Computed values

compound  symmetry  system  experiment  theory  remark  ω_max(Γ) [1/cm]
CdSnS2  Amm2  on the lattice of PbSnS2  -  r2SCAN+rVV10  without LO-TO splitting  247
Al₂CO  P4̄m2, tetragonal  -  -  DFT (r2SCAN)  without LO-TO splitting  817
YRu₂GaSi  I4mm, tetragonal  -  -  DFT-PBEsol  without LO-TO splitting  408
Cd₃SnS₄  P4/mmm, tetragonal  -  -  PET-OMAD-S (machine-learned potential)  without LO-TO splitting  254
CaPdAlSi₂  I4̄m2, tetragonal  +2.4% biaxial strain parallel to (100)  -  hybrid DFT (HSE06)  without LO-TO splitting  404
Ta₂Pb  I4/mmm, tetragonal  -2.4% biaxial strain parallel to (110)  -  DFT-PBEsol  without LO-TO splitting  176
CaTeF6  C2/m  -  -  SevenNet-l3i5 (machine-learned potential)  without LO-TO splitting  501
Gd₂Si₂O₇  C2/m, monoclinic  under 10 GPa pressure  -  hybrid DFT (HSE06)  without LO-TO splitting  1101
MgPbSn4Se6  P2/m  -  -  DFT-PBEsol  without LO-TO splitting  193
RbSrCO₃F  P6̄m2, hexagonal  -  -  DFT (LDA)  without LO-TO splitting  1461
Ti3Pt4  I4/mmm  -  -  DFT-PBEsol  without LO-TO splitting  272
PtNi₃O₆  R3, rhombohedral  +3% biaxial strain parallel to (0001)  -  MACE-MPA-0 (machine-learned potential)  without LO-TO splitting  540
Nb₂AlC  R3̄m, rhombohedral  -  -  hybrid DFT (HSE06)  without LO-TO splitting  674
CrB₄  Immm, orthorhombic  -  -  PET-OMat-S (machine-learned potential)  without LO-TO splitting  910
rhombohedral BaTiO₃  -  uniaxially strained by +2.25% along [112̄0]  unstrained BaTiO3 (R3m): highest zone-centre phonon 522 cm⁻¹ (single crystal, Raman scattering)  DFT (r2SCAN)  without LO-TO splitting  550
Zn₄HgSeTe₄  I4̄, tetragonal  -  -  MACE-MPA-0 (machine-learned potential)  without LO-TO splitting  182
MgZnCd5Te7  Cm  at 4 GPa  -  DFT-PBEsol  without LO-TO splitting  289
GaAlB₂N₄  Amm2, orthorhombic  -2.25% biaxial strain parallel to (001)  -  DFT (r2SCAN)  without LO-TO splitting  982
InAlO₃  R3m, rhombohedral  -  -  DFT (r2SCAN)  without LO-TO splitting  671
Mg2Hg2Se3Te  P3m1  -1% biaxial strain in the (0001) plane  -  DFT (r2SCAN)  without LO-TO splitting  313
BiSb₃SeTe₅  Pm, monoclinic  -  -  PET-OMat-S+D3(BJ) (machine-learned potential)  without LO-TO splitting  166
B20 PtAl  -  -0.8% biaxial strain parallel to (111)  -  DFT-PBEsol  without LO-TO splitting  353
Au₃VSe₄  P4̄3m, cubic  +0.75% biaxial strain parallel to (110)  -  PET-MAD-S 1.6 (machine-learned potential)  without LO-TO splitting  279
HfNi₂Si₂  I4/mmm, tetragonal  under 10 GPa pressure  -  PET-MAD-S 1.6 (machine-learned potential)  without LO-TO splitting  576
RaNiBr₆  R3̄m, rhombohedral  -  -  PET-MAD-S 1.6 (machine-learned potential)  without LO-TO splitting  261
GaB₃As₃Sb  P3m1, trigonal  -  -  DFT-PBEsol  without LO-TO splitting  655
Co₂AgGa₂  P3̄m1, trigonal  -  -  PET-OMat-S (machine-learned potential)  without LO-TO splitting  264
Ga  Cmcm, orthorhombic  under 6 GPa pressure  Ga (Cmce) at ambient pressure: highest zone-centre phonon 246 cm⁻¹ (Raman scattering)  hybrid DFT (HSE06)  without LO-TO splitting  221
TaNb₅Ru₂  I4/mmm, tetragonal  -  -  DFT (r2SCAN)  without LO-TO splitting  245
TiVMo₂O₆  R3, rhombohedral  +3.6% equibiaxial strain in (0001), other strain components zero  -  DFT-PBEsol  doubtful: it relaxed to a cell whose proportions differ from the given one's by over 8%; without LO-TO splitting  549
MgY₃C  Pm3̄m, cubic  uniaxially strained by +1% along [110]  -  SevenNet-0 (machine-learned potential)  without LO-TO splitting  339
Ba4MgTe5  R-3m  -  -  DFT-PBEsol  without LO-TO splitting  198